Simulation summary

SnSb2F12 [Pa-3, No. 205] was studied in HSE06+D3, where its volume per atom equals 14.8 Å^3/atom.
Within DFT (r2SCAN), FeMn4S5 [P4/nmm, No. 129] is found to have a volume per atom of 17.4 Å^3/atom.
Within DFT (r2SCAN), Co3YO6 [C2/c, No. 15] is found to have a volume per atom of 10.7 Å^3/atom.
Within DFT (r2SCAN), Cu3Ni2Mg3Sc2Sb5 [Imm2, No. 44] is found to have a volume per atom of 19.2 Å^3/atom.
C15b Ni4MgCa was studied in DFT (r2SCAN), where its volume per atom equals 14.0 Å^3/atom.
LiCu2Al [Fm-3m] was studied in DFT (r2SCAN), where its volume per atom equals 12.4 Å^3/atom.
Within rev-vdW-DF2, PbICl [Pnma] is found to have a volume per atom of 30.2 Å^3/atom.
Zn6AgCu6 [I4/mmm, No. 139] was studied in DFT (r2SCAN), where its volume per atom equals 12.8 Å^3/atom.
ScP [F-43m] was studied in HSEsol, where its volume per atom equals 25.4 Å^3/atom. Experimentally, ScP (Fm-3m) has a volume of 18.74 Å³/atom (diffraction).
LiMgHf [P4/nmm] was studied in DFT (r2SCAN), where its volume per atom equals 21.3 Å^3/atom.
Within DFT (r2SCAN), Sr2ZrTiB4O12 [P-1, No. 2] is found to have a volume per atom of 11.7 Å^3/atom.
Within DFT (r2SCAN), Hf6MgN8 [Fm-3m, No. 225] is found to have a volume per atom of 11.8 Å^3/atom.
SnIn3O6 [R3, No. 146] was studied in r²SCAN+rVV10, where its volume per atom equals 12.9 Å^3/atom.
SnCd3Hg3TlAs3Se12 [R3, No. 146] was studied in r²SCAN+rVV10, where its volume per atom equals 29.0 Å^3/atom.
Within DFT (r2SCAN), Fe2Mn2AsSe2 [P4/nmm, No. 129] is found to have a volume per atom of 17.5 Å^3/atom.
MnGd2N2 [I4/mmm, No. 139] was studied in DFT (r2SCAN), where its volume per atom equals 15.7 Å^3/atom.
BaPtC4N4 [P4/mcc, No. 124] was studied in rev-vdW-DF2, where its volume per atom equals 21.0 Å^3/atom.
InBi2K3S6 [P-3m1, No. 164] was studied in r²SCAN+rVV10, where its volume per atom equals 25.7 Å^3/atom.
Pt2PdTa [Pmmn, No. 59] was studied in DFT (r2SCAN), where its volume per atom equals 15.4 Å^3/atom.
Within HSEsol, NaN3H [P1] is found to have a volume per atom of 12.6 Å^3/atom.
Within DFT-PBEsol, Sc6Zr2HC6O [Fm-3m, No. 225] is found to have a volume per atom of 12.2 Å^3/atom.
Within r²SCAN+rVV10, γ-germanium telluride is found to have a volume per atom of 26.8 Å^3/atom. When GeTe (Fm-3m) is measured, the volume is 27.16 Å³/atom (diffraction).
NaFe2As2 [I4/mmm] was studied in DFT (r2SCAN), where its volume per atom equals 19.4 Å^3/atom.
Ir6WV [P-6m2, No. 187] was studied in DFT (r2SCAN), where its volume per atom equals 14.1 Å^3/atom.